DFT results

Within rev-vdW-DF2, an isolated sheet of HfPtSe$_{3}$Te in C2/m (2 layers thick) is found to have a calculated band gap of 0.00 eV.

Cs$_{2}$AuMnBr$_{6}$(100) surface in I4/mmm (7.7 Å thick film) was studied in HSE06, where its calculated band gap equals 1.91 eV.

BaIrIn$_{2}$(001) surface in Cmcm (16.1 Å thick film) was studied in BEEF-vdW, where its calculated band gap equals 0.00 eV.

Within vdW-DF3-opt1, Cd$_{4}$ZnSTe$_{4}$(100) surface in Imm2 (4.4 Å thick film) is found to have a calculated band gap of 1.48 eV.

Within HSE06+D3(BJ), an isolated sheet of ZrSeTe in P6$_{3}$mc (2 layers thick) is found to have a calculated band gap of 0.29 eV.

An isolated sheet of Ta$_{2}$BSe$_{2}$ in R$\bar{3}$m (2 layers thick) was studied in HISS, where its calculated band gap equals 0.00 eV.

Within PBEsol, the (11-20) surface of Ba2CuZn in R3m (6.7 Å film) is found to have a calculated band gap of 0.00 eV.

SrTl$_{2}$O$_{2}$ in R$\bar{3}$m was studied in r2SCAN+D4, where its calculated band gap equals 2.00 eV.

lithium ozonide (LiO$_{3}$) in Imm2 was studied in HISS, where its calculated band gap equals 0.00 eV.

Within HSE06, Mg$_{5}$In$_{6}$Al(001) surface in Immm (6.8 Å thick film) is found to have a calculated band gap of 0.00 eV.

KBrF6 in R-3m was studied in HISS+SOC, where its calculated band gap equals 5.52 eV.

Bi2SSeTe in Pm, No. 6 was studied in HSE06+D3, where its calculated band gap equals 0.81 eV.

Within r2SCAN, an isolated sheet of WReSe$_{3}$S is found to have a calculated band gap of 0.00 eV.

Experiment gives Bi2Te2Se (kawazulite, rhombohedral tetradymite-type, R-3m) a band gap of 0.3 eV (single crystal, 295 K, infrared reflectance with Kramers-Kronig analysis). Bi$_{2}$Te$_{2}$Se in C2/m was studied in LDA, where its calculated band gap equals 0.22 eV.

Within GW (G0W0@PBEsol), AlB$_{2}$PAs$_{2}$(100) surface in Imm2 (3.5 Å thick film) is found to have a calculated band gap of 2.82 eV.

Rb$_{4}$IrO$_{4}$(010) surface in C2/m (12.9 Å thick film) was studied in HSE03, where its calculated band gap equals 1.42 eV.

Pt$_{5}$Cu$_{4}$(100) surface in I4/mmm (16.1 Å thick film) was studied in HSE06, where its calculated band gap equals 0.00 eV.

An isolated sheet of At$_{2}$Br in C2 (3 layers thick) was studied in rVV10, where its calculated band gap equals 0.69 eV.

The (010) surface of Pd4CuSn in C2/m (4.3 Å film) was studied in HSE06, where its calculated band gap equals 0.00 eV.

Cd$_{4}$HgS$_{4}$Se(010) surface in Imm2 (4.2 Å thick film) was studied in HISS, where its calculated band gap equals 2.84 eV.

Within HSE06, Ti$_{5}$Ir$_{6}$Zn in Immm is found to have a calculated band gap of 0.00 eV.

Experiment gives TiSe2 (P-3c1) a band gap of 0.11 eV (film, 2 layers, 10 K, ARPES). Within HSE06+D3(BJ), an isolated sheet of CDW phase of 1T-titanium diselenide (1 ML) is found to have a calculated band gap of 0.34 eV.

Ti$_{3}$Pt$_{2}$NiSi$_{3}$(100) surface in Imm2 (8.1 Å thick film) was studied in r2SCAN+rVV10, where its calculated band gap equals 0.00 eV.

the KLi2AsBr6(11-20) surface in R-3 (13.4 Å film) was studied in HSEsol, where its calculated band gap equals 3.58 eV.

Within HSE06, MnFe in P-3m1 is found to have a calculated band gap of 0.00 eV.

Measurements on bulk MgCu2 (Fd-3m) find a band gap of 0 eV (metallic, no gap). The (10-10) surface of MgCu2 in P63/mmc (4.3 Å film) was studied in HSE06, where its calculated band gap equals 0.00 eV.

MgCdTe$_{2}$ in I$\bar{4}$2d was studied in DSH, where its calculated band gap equals 2.76 eV.

Within PBEsol, MoPt$_{3}$(100) surface in I4/mmm (7.7 Å thick film) is found to have a calculated band gap of 0.00 eV.

Within PBEsol+DMFT, Pt$_{6}$Ni$_{5}$Al(100) surface in C2/m (12.9 Å thick film) is found to have a calculated band gap of 0.00 eV.

Within LDA, UWB$_{4}$ in Cmmm is found to have a calculated band gap of 0.00 eV.

SrV$_{3}$O$_{8}$ in C2/m was studied in HISS (remark: doubtful), where its calculated band gap equals 2.91 eV.

CdHg$_{3}$STe$_{3}$ in Pmm2 was studied in HSE06, where its calculated band gap equals 0.18 eV.